First-principles data

With r2SCAN+rVV10, we obtain for Cs<sub>2</sub>Cu<sub>2</sub>TiSe<sub>4</sub> (space group P4<sub>2</sub>/mcm) an atomic volume of 26.9 Å³ per atom. Experimentally, it has a volume of 27.08 Å³/atom (153 K, diffraction). With r²SCAN, we obtain for Sc2O2(SO4) (space group P-4) an atomic volume of 11.5 Å³ per atom.